Within rigid-ion Morse (force field), cubic ordered Mg₀.₂₅Zn₀.₇₅O [P4̄3m, cubic] (uniaxial strain ε = -4.5% along [001]) is found to have a cell volume per atom of 11.7 A^3/atom.

monoclinic Al₂Ir [C2/m, monoclinic] (with the lattice vectors of Al₂Cu) was studied in AM05, where its density of states within about 0.2 eV of the Fermi energy equals 0.378 states/eV per atom.

Within MACE-MPA-0 (machine-learned potential), hexagonal Al₂CTi₆ [P6̄2m, hexagonal] is found to have a cell volume per atom of 14.9 A^3/atom.

Within hybrid DFT (HSE06), tetragonal NbSb₂Sn₂Zr [P4mm, tetragonal] is found to have a cell volume per atom of 22.6 A^3/atom.

cubic calcium indate [Fd3̄m, cubic] was studied in DFT-PBEsol, where its ν_VRH equals 0.364, its longitudinal acoustic velocity (polycrystalline average) equals 5.738 km/s, its vt (polycrystal) equals 2.650 km/s and its θD from elastic constants equals 366.9 K.

Zr3CN2 [P-62m] was studied in DFT-PBEsol, where its ΔEf equals -1.10 eV per atom.

Within DFT-PBEsol, cubic GeO₂SnSr₆ [Fm3̄m, cubic] is found to have a ΔEf of -1.53 eV per atom.

tetragonal MnPt₈ [I4/mmm, tetragonal] (+2.25% shear, axes [100] and [001]) was studied in DFT (r2SCAN), where its lowest zone-centre optic mode frequency (negative when imaginary) equals 93.07 cm-1.

Rb2K2BeAs2 [R-3m] was studied in DFT-PBEsol, where its harmonic mean of the directional hole effective masses equals 1.649 m_e, its isotropic shear modulus μ (Hill approximation) equals 6.49 GPa, its isotropic Young's modulus in the Voigt–Reuss–Hill (VRH) scheme equals 17.20 GPa, its C11 equals 28.55 GPa, its C12 equals 10.31 GPa and its C13 equals 7.70 GPa.

Within r²SCAN+rVV10, monoclinic S₆SnTiZr [Cm, monoclinic] is found to have an electron effective mass m* of 0.73 m_e.

ZnGa2SeSTe2 [P1] (-3% biaxial strain in the (100) plane, other dimensions held) was studied in DFT-PBEsol, where its E(ε) − E(0) equals 14.81 meV atom⁻¹ and its average in-plane stress (σxx + σyy)/2 (tensile > 0) equals -3.281 GPa.

tetragonal AuCuIn₄ [P4/mmm, tetragonal] was studied in DFT (r2SCAN), where its bulk resistivity at room temperature equals 7.0 micro-ohm cm.

Within PET-OMAD-S (machine-learned potential), tetragonal ordered CdS₀.₈Te₀.₂ [I4̄m2, tetragonal] is found to have a cell volume per atom of 26.4 A^3/atom.

trigonal AsB₄N₂P [P3m1, trigonal] (external pressure of 6 GPa) was studied in DFT (r2SCAN), where its unit-cell edge length a equals 2.915 angstrom, its c-axis lattice parameter equals 9.795 angstrom, its crystallographic density Dx equals 4.082 g/cm³, its mean NN distance equals 1.698 angstrom, its shortest As–neighbor distance in the first coordination shell equals 1.902 angstrom and its first-shell As bond distance (max.) equals 2.044 angstrom.

cubic PbSe₄Zn₃ [P4̄3m, cubic] was studied in HISS+SOC, where its cell volume per atom equals 26.4 A^3/atom.

zinc oxide (uniaxial strain ε = +2% along [112̄0]) was studied in DFT (r2SCAN) (remark: without LO-TO splitting), where its maximum zone-center phonon frequency (no LO-TO splitting) equals 538 cm-1. In the lab, unstrained ZnO (P63mc) shows a highest zone-centre phonon of 551.7 cm⁻¹ (single crystal, 10 K, inelastic neutron scattering).